PtNO2F6 [Cmmm], at 1.5 GPa; PBEsol+SOC; largest spin moment on one atom: 0.114 μB; largest orbital moment on one atom, in size: 0.263 μB
VGaF6 [No. 148], +0.75% biaxial strain in the (0001) plane; hybrid DFT (HSE06); largest spin moment on one atom: 1.667 μB
NaPVO4 [No. 82]; DFT (r2SCAN); largest spin moment on one atom: 2.304 μB
NbReSeTe3 [P3m1]; PBEsol+SOC (remark: doubtful: a missing or small moment may come from starting with too little spin, or none); largest spin moment on one atom: 0.149 μB
MgVO3 [No. 63], -3% uniaxial strain along [001], other dimensions held; DFT (PBEsol); largest spin moment on one atom: 0.747 μB; energy relative to the unstrained cell: 9.289 meV/atom; uniaxial stress, positive in tension: -7.283 GPa
CoSr2I6 [No. 12]; SCAN+rVV10; largest spin moment on one atom: 2.544 μB
MnHfN2 [No. 156], on the lattice of ZnHfN2; hybrid DFT (HSE06); largest spin moment on one atom: 4.049 μB
PbMnF6 [R-3]; HSEsol; largest spin moment on one atom: 2.642 μB
MgNiO2 [I41/amd], +1% biaxial strain in the (001) plane; hybrid DFT (HSE06) (remark: not the ground state); largest spin moment on one atom: 1.748 μB; energy relative to the unstrained cell: 2.108 meV/atom; mean in-plane stress, positive in tension: 3.571 GPa
MnCr2SnO6 [No. 146]; PBEsol+SOC; largest spin moment on one atom: 4.329 μB; largest orbital moment on one atom, in size: 0.033 μB
MnZn3Te4 [No. 111]; HISS; largest spin moment on one atom: 4.661 μB
K2AuCoO4 [No. 6]; DFT (PBEsol); largest spin moment on one atom: 1.454 μB
Na2MnSnSTe3 [No. 8]; DFT (r2SCAN); largest spin moment on one atom: 4.354 μB
Ca2NiN2 [I4/mmm]; AK13; largest spin moment on one atom: 1.057 μB
NiAlF6 [No. 12]; r²SCAN+rVV10; largest spin moment on one atom: 0.921 μB
Sc2NbVO7 [Cm]; hybrid DFT (HSE06); largest spin moment on one atom: 1.544 μB
gadolinium vanadate [No. 125], -2% uniaxial strain along [110]; hybrid DFT (HSE06); largest spin moment on one atom: 6.955 μB; energy relative to the unstrained cell: 2.265 meV/atom; uniaxial stress, positive in tension: -3.020 GPa
Rb2VI3F [No. 71]; DFT (r2SCAN); largest spin moment on one atom: 2.436 μB
CrCdAlF6 [No. 149], on the lattice of CrCdInF6; DFT (r2SCAN); largest spin moment on one atom: 2.568 μB
VOBr [Pmmn]; r²SCAN+D3(BJ) (remark: doubtful: two programs disagree under rVV10); largest spin moment on one atom: 1.645 μB
B19 TiAu [No. 51], +1.5% biaxial strain in the (001) plane, other dimensions held; r²SCAN+SOC; largest spin moment on one atom: 0.913 μB; largest orbital moment on one atom, in size: 0.004 μB [measured: unstrained TiAu (orthorhombic Pmma): ordered moment 0.15 μB (for Ti, neutron diffraction)]
gadolinium niobate [No. 141]; hybrid DFT (HSE06); largest spin moment on one atom: 6.945 μB
VSnS2Se2 [No. 164]; hybrid DFT (HSE06); largest spin moment on one atom: 1.387 μB
iron tetranitride [No. 2], -1% biaxial strain in the (001) plane; hybrid DFT (HSE06); largest spin moment on one atom: 0.001 μB
Sr2CuAgF8 [No. 69]; SOGGA; largest spin moment on one atom: 0.000 μB
wolframite nickel tungstate, +0.75% biaxial strain in the (010) plane; optB88-vdW (remark: not the ground state); largest spin moment on one atom: 1.564 μB [measured: unstrained NiWO4 (P2/c): ordered moment 2.25 μB (single crystal, for Ni, single-crystal neutron diffraction)]
Cu2NiSnO4 [No. 10]; PBEsol+SOC; largest spin moment on one atom: 1.503 μB; largest orbital moment on one atom, in size: 0.130 μB
CrSbF6 [No. 148]; PBEsol+SOC; largest spin moment on one atom: 2.808 μB; largest orbital moment on one atom, in size: 0.047 μB
InGa3TiSb5 [No. 160]; HISS; largest spin moment on one atom: 1.224 μB
SrVF6 [No. 166], on the lattice of BaVF6; DFT (PBEsol); largest spin moment on one atom: 0.831 μB
PbRuTeO6 [No. 149], +2% biaxial strain in the (0001) plane, other dimensions held; DFT (r2SCAN); largest spin moment on one atom: 1.296 μB; energy relative to the unstrained cell: 12.17 meV/atom; mean in-plane stress, positive in tension: 6.583 GPa
Mg2VI6 [No. 162]; HSE06+D3; largest spin moment on one atom: 2.673 μB